r²SCAN predicts that NiBiSe (P213, No. 198) has a lattice constant a of 6.220 Å. In experiments on it, a = 6.214 Å.

r²SCAN predicts that Sc7Cl12 (R-3) has a lattice constant a of 12.91 Å and a lattice constant c of 8.798 Å.

r²SCAN predicts that a Ga_{Si} center (5-fold site) in Sr2Pt4NiSi3 (P-4m2, No. 115) (1 of 12 replaced) has a lattice constant a of 4.292 Å, a lattice constant c of 9.907 Å, a mean distance from the doped site to its 5 nearest neighbours of 2.601 Å and a change in volume per atom of 0.634 %.

r²SCAN gives NbNiSi (P4/nmm) a lattice constant a of 3.551 Å and a lattice constant c of 6.412 Å.

r²SCAN gives a N_{O} center (next to 2 Ta) in Sr3Ta2TiO9 (P-3m1, No. 164) (11.1% N doping) a lattice constant a of 5.646 Å, a lattice constant c of 6.914 Å, a mean distance from the doped site to its 2 nearest neighbours of 1.966 Å and a change in volume per atom of -0.143 %.

rVV10 predicts that SbSeCl (P21/m, No. 11) has a lattice constant a of 6.046 Å, a lattice constant b of 4.073 Å and a lattice constant c of 7.050 Å.

GGA-PBEsol predicts that a Sn_{Mo} center in W3MoCrN5 (P3m1, No. 156) (1 of 4 replaced) has a lattice constant a of 2.830 Å, a lattice constant c of 14.14 Å, a mean distance from the doped site to its 6 nearest neighbours of 2.326 Å and a change in volume per atom of 1.735 %.

r²SCAN gives a N_{O} center (next to 1 Ga and 3 Sn) in CuSn2GaO4 (C2/m, No. 12) (1 of 16 replaced) a lattice constant a of 11.55 Å, a lattice constant b of 3.363 Å, a lattice constant c of 6.095 Å, a mean distance from the doped site to its 4 nearest neighbours of 2.083 Å and a change in volume per atom of 1.113 %.

r²SCAN gives In6N3PAs2 (P31m) a lattice constant a of 6.712 Å, a lattice constant c of 6.493 Å, a density of 5.977 g/cm³, a mean distance to the nearest neighbour of 2.290 Å and a shortest distance between two atoms of 2.169 Å.

r²SCAN gives a Ta_{Nb} center in NbRh2Pt (P4/mmm, No. 123) (1 of 8 replaced) a lattice constant a of 3.930 Å, a lattice constant c of 3.836 Å, a mean distance from the doped site to its 12 nearest neighbours of 2.755 Å and a change in volume per atom of -0.029 %.

r2SCAN+D3(BJ) gives a P_{Te} center (site 2 of 3) in 1T'-tantalum ditelluride (1 of 18 replaced) (remark: doubtful: the cells may differ in a second way, such as a distortion that only some of them made, so their differences needn't come from the stated change) a lattice constant a of 15.09 Å, a lattice constant b of 3.625 Å, a lattice constant c of 9.410 Å and a change in volume per atom of 0.301 %.

r²SCAN predicts that Tl3ClBr2 (C2/m, No. 12) has a lattice constant a of 8.092 Å, a lattice constant b of 13.99 Å and a lattice constant c of 4.669 Å.

r²SCAN gives a Zn_{Mg} center in akimotoite (magnesium metasilicate) (1 of 8 replaced) a lattice constant a of 4.733 Å, a lattice constant c of 13.59 Å, a mean distance from the doped site to its 6 nearest neighbours of 2.120 Å and a change in volume per atom of 0.307 %.

r2SCAN+rVV10 predicts that a Pt_{Pd} center in 1T-palladium diselenide (P-3m1, No. 164) (1 of 9 replaced) has a lattice constant a of 3.747 Å, a lattice constant c of 4.942 Å, a mean distance from the doped site to its 6 nearest neighbours of 2.506 Å and a change in volume per atom of 0.474 %.

r²SCAN predicts that Co substituting for Ni (site 1 of 3) in Ni7Ge (P-6m2) (4.76% Co) has a lattice constant a of 4.955 Å, a lattice constant c of 4.071 Å, a mean distance from the doped site to its 12 nearest neighbours of 2.476 Å and a change in volume per atom of 0.087 %.

r²SCAN gives a vanadium-for-Nb substitution (site 1 of 2) in Nb5MoSn2 (P-4m2, No. 115) (10% V doping) a lattice constant a of 5.236 Å, a lattice constant c of 5.242 Å, a mean distance from the doped site to its 14 nearest neighbours of 3.029 Å and a change in volume per atom of -1.520 %.